compound; space group; system; experiment; functional; calculated band gap [eV]
ScNaTe2; R-3m, No. 166; -; band gap = 1.2 eV (powder, optical absorption); evGW0@r2SCAN; 2.1
trichromium silicide (Cr3Si); Pm-3n, No. 223; -; band gap = 0 eV (A15, metallic, no gap); HSE03; 0.0
Cu4CaAs2; R-3m, No. 166; +2.4% shear strain between [11-20] and [1-100]; -; DFT (r2SCAN); 0.0
GaCrB2O6; R-3, No. 148; spins parallel; -; DFT (r2SCAN); 3.1
AlW2Ta; Fm-3m, No. 225; on the lattice of TaW2Cu; -; hybrid DFT (HSE06); 0.0
Ru8Ta; I4/mmm, No. 139; +1% uniaxial strain along [001], other dimensions held; -; DFT (r2SCAN); 0.0
Sn2InAu12; I4/m, No. 87; -; -; WC; 0.0
VZr2SSe5; P3m1, No. 156; -; -; TM; 0.0
ZnGaSnBi3; Imm2; -; -; N12; 0.0
W2MoSe6; P-6m2; +1.5% biaxial strain in the (0001) plane, other dimensions held; -; evGW0@r2SCAN; 1.5
Ba2Sr2LiZn; Amm2; on the lattice of Ba2Ca2LiZn; -; DFT (r2SCAN); 0.0
caesium hexafluorobromate (CsBrF6); R-3m, No. 166; -1.5% uniaxial strain along [0001]; -; PBEsol+D3(BJ); 4.1
O3-NaScO2; R-3m; -; -; DD-RSH-CAM; 7.7
AlGaIn2As4; P3m1, No. 156; -; -; PBEsol+D3(BJ); 0.0
InAl2GaAs2Bi2; Cm, No. 8; -; -; hybrid DFT (HSE06); 0.2
Ni8ZrHfAs4; Cmmm, No. 65; +1% biaxial strain in the (100) plane; -; DFT (r2SCAN); 0.0